According to PET-OMat-S+D3(BJ) (machine-learned potential), LiBi8InTe14 [P2/m] (-1.5% uniaxial strain along [010]) has a volume of 32.1 Å3/atom.

At the PET-OMat-S (machine-learned potential) level, Ga₂Al₂SnO₈ [C2/m] (+1% biaxial strain in the (100) plane) shows a volume of 11.7 Å3/atom.

As measured, unstrained SnF4 (I4/mmm) has a volume of 13.01 Å³/atom (diffraction). At the rev-vdW-DF2 level, SnF₄ [I4/mmm] (+0.8% biaxial strain in the (001) plane) shows a volume of 13.6 Å3/atom.

In experiments on GeTe (Fm-3m), the volume is 26.81 Å³/atom (diffraction). At the r2SCAN meta-GGA level, cubic GeTe shows a volume of 26.4 Å3/atom.

At the PET-OMAD-S+D3(BJ) (machine-learned potential) level, Hg3S2Se [C2] shows a volume of 22.2 Å3/atom.

In the lab, Si3N4 (P63/m) at ambient pressure shows a volume of 10.39 Å³/atom (200 K, diffraction). At the DFT (PBEsol) level, willemite-II Si₃N₄ [I4̄3d] (at 16 GPa) shows a volume of 9.1 Å3/atom.

According to DFT (PBE), ScGa₂AlO₆ [R3] (R3 order with 46% unlike pairs) has a volume of 10.1 Å3/atom.

At the MACE-MPA-0 (machine-learned potential) level, ilmenite-type MgSnO₃ [R3̄] (R-3 order with 25% unlike pairs) shows a volume of 11.7 Å3/atom.

At the r2SCAN meta-GGA level, ordered Ge₀.₅SiSn₀.₅C [P3m1] (-0.8% uniaxial strain along [11-20]) shows a volume of 15.5 Å3/atom.

When NbO2 (I41/a) is measured, the volume is 11.72 Å³/atom (diffraction). According to r2SCAN meta-GGA, rutile NbO2 [P42/mnm] has a volume of 11.8 Å3/atom.

At the DFT (PBE) level, Ba2FeNbO6 [P4/mmm] (+3% biaxial strain in the (001) plane) (remark: not the ground state) shows a volume of 14.3 Å3/atom.

According to DFT (PBE), ordered InGa₀.₅Al₀.₅O₃ [R3] has a volume of 11.0 Å3/atom.